Calculations on NaCl-type BaS (on the r2SCAN+rVV10 structure) with r2SCAN+rVV10 with independent particles and r2SCAN+rVV10's gap yield a clamped-ion dielectric permittivity ε(∞) of 4.74. As measured, it has an electronic permittivity of 4.64 (rock-salt).

With LDA, we obtain for half-Heusler CoSbZr a longitudinal sound velocity of 5.73 km/s, a shear sound velocity of 3.24 km/s and a ΘD of 410 K. When it is measured, the longitudinal speed of sound is 5.488 km/s (half-Heusler, ceramic), the transverse speed of sound is 3.123 km/s (polycrystal, 96% dense, ultrasonic pulse-echo) and the Debye temperature is 392 K (polycrystal, from elastic constants, from speeds of sound).

Calculations on NiSnZr half-Heusler with B3LYP yield a calculated band gap Eg of 1.05 eV. In experiments on NiSnZr (F-43m), the band gap is 0.46 eV (activation of high-temperature resistivity).

Calculations on MgNb₂O₆ (Pbcn) with BLYP (remark: of the electrons alone, at long wavelengths) yield an index of refraction (n) of 2.19 and a birefringence magnitude of 0.219.

Calculations on reedmergnerite (BNaO₈Si₃) with AM05 yield a volume of 11.7 Å³ per atom. Measurements on it find a volume of 11.30 Å³/atom (diffraction).

Calculations on CsGdHgSe3 (Cmcm) with LAK yield a volume of 33.5 Å³ per atom. In the lab, it shows a volume of 31.44 Å³/atom (153 K, diffraction).

Calculations on δ-Er₂S₃ (P2₁/m) with SCAN yield a volume of 22.8 Å³ per atom. Measurements on Er2S3 (P21/m) find a volume of 22.95 Å³/atom (diffraction).

Calculations on SiTh (Pnma) with vdW-DF-cx yield a volume of 23.8 Å³ per atom. Experiment gives it a volume of 24.08 Å³/atom (diffraction).

With vdW-DF3-opt2, we obtain for GdPd₃ (Pm3̄m) (remark: in its own antiferromagnetic order) a net magnetic moment μ of 0.00 μB per atom. Experimentally, it has a saturation moment per atom of 1.75 μB (cubic AuCu3 type, 1.8 K, isothermal magnetisation).

With rev-vdW-DF2, we obtain for Nb3Au (Pm-3n) an E_f of -0.11 eV per atom.

Calculations on B₄Cr₃ (Immm) with revPBE+D3 yield an E_f of -0.55 eV per atom. When it is measured, the formation enthalpy is -281.2 kJ/mol (orthorhombic, 298 K).

Calculations on CdMoO₆Te (P4̄2₁m) with r2SCAN yield an E_coh of 4.53 eV per atom.